First-principles data

BiInF4 (space group Cmmm) / SevenNet-l3i5 (machine-learned potential) / formation energy: -2.2 eV/atom
Ge3STe2 (space group I4/mmm) / MS2 / calculated energy gap: 0.0 eV
SnPtS3Se (space group P3m1) / HSE06@PBE / calculated energy gap: 1.2 eV
MnCoNi (space group P3m1) / PET-OMat-S (machine-learned potential) / formation energy: 0.0 eV/atom
layered perovskite potassium tetrafluoromanganate(II), +1% (001) biaxial strain, out-of-plane dimension fixed / PBEsol / mean nearest-neighbour distance: 2.229 Å / shortest K–neighbor distance in the first coordination shell: 2.585 Å / longest K–neighbour distance in the first coordination sphere: 2.975 Å
ZrSiC2 (space group R3m), -0.8% uniaxial strain along [0001] / rSCAN / conduction-band effective mass: 0.50 m0
C15 Laves phase Pd2Ba (space group Fd-3m) / PBE (remark: doubtful) / density of states within about 0.2 eV of the Fermi energy: 0.198 states/eV per atom
ordered Mg0.5Zn0.5O (space group P3m1), -0.75% (11-20) biaxial strain / PBE / calculated minimum direct energy gap: 1.715 eV [experimental value: Mg0.5Zn0.5O (alloy, P63mc): band gap = 4.5 eV (film)]
PbTiSb2 (space group R3m), -1.2% uniaxial strain along [0001] / PBE / mean atomic volume: 37 Å³/atom
ordered Sn0.75Ge0.25O2 (space group C2/m) / PBEsol (remark: doubtful: the gap is so narrow that the bands may be inverted) / orientationally averaged effective hole mass (harmonic average): 1.577 m0
ZnGePAs (space group R3m) / PBE / mean atomic volume: 22 Å³/atom
V3TiO8 (space group P2/m) / r2SCAN / net spin moment: 0.2 μB per atom
InKP2S7 (space group C2) / PBEsol / longest K–neighbour distance in the first coordination sphere: 3.524 Å
ordered Ga2.5Al0.5N2P (space group Cm), -1% (001) biaxial strain / PBE / total energy per atom referenced to zero strain: 2.168 meV/atom / mean biaxial stress (tension positive): -2.408 GPa
InPt5As (space group P4/mmm) / PBE / formation energy: -0.3 eV/atom
MoReSe3Te (space group P3m1) / r2SCAN / density of states within about 0.2 eV of the Fermi energy: 0.356 states/eV per atom / spin polarisation of the electronic states near the Fermi level: 69.75 % / largest on-site spin moment: 0.847 μB
HfZrO4 (space group P-4m2), -0.8% uniaxial strain along [110] / PET-OMat-S+D3(BJ) (machine-learned potential) / mean atomic volume: 11 Å³/atom
BaPbNb2O6 (space group P4/mmm) / SevenNet-l3i5 (machine-learned potential) / formation energy: -2.3 eV/atom
ZnHg2Te3 (space group Imm2), -1.5% uniaxial strain parallel to [100] / Stillinger-Weber (force field) / mean atomic volume: 32 Å³/atom
TiNbHf2O8 (space group P-42m) / PBE (remark: doubtful: the run may have ended in a false, metastable or unconverged electronic or spin state) / net spin moment: 0.0 μB per atom
nickel disilicide (space group Fm-3m), shear strain of +1.8% between the [001] and [110] directions / PBEsol / lowest zone-centre optic mode frequency (negative when imaginary): 303.1 1/cm
sodium germanate (space group Cmc21), 20 GPa / LDA / orientationally averaged effective hole mass (harmonic average): 1.053 m0
SnSiO4 (space group Pmmm), at 5 GPa / PBE+D3(BJ) / orientationally averaged effective hole mass (harmonic average): 1.716 m0
FeLa2LiO6 (space group R-3) / r2SCAN / mean atomic volume: 11 Å³/atom
AlGa6P3As4 (space group R3m) / PBEsol / calculated energy gap: 0.9 eV
Al2CuAg (space group P-6m2), -1.5% (0001) biaxial strain / PET-MAD-S 1.6 (machine-learned potential) / total energy per atom referenced to zero strain: 3.779 meV/atom / mean biaxial stress (tension positive): -2.790 GPa
Nb2VHfN4 (space group Pmm2) / PBEsol / formation energy: -1.4 eV/atom
Ni2PdZrSi4 (space group Pm), +1.5% (001) biaxial strain / PBEsol / mean atomic volume: 14 Å³/atom
PtZrS2Se2, sheet / PBE / calculated minimum direct energy gap: 0.894 eV
Y2TiAlO6 (space group P4/mmm) / PBEsol / density of states within about 0.2 eV of the Fermi energy: 0.376 states/eV per atom / spin polarisation of the electronic states near the Fermi level: 28.88 % / largest on-site spin moment: 0.302 μB
manganese chromite (space group Fd-3m) / PBEsol / largest on-site spin moment: 3.689 μB
ordered ZnS0.5Se0.5 (space group P63mc) / LDA (remark: doubtful: it includes the strain energy of another functional's geometry) / ΔE relative to the P3m1 ordered structure (38% unlike pairs): 0.272 meV/atom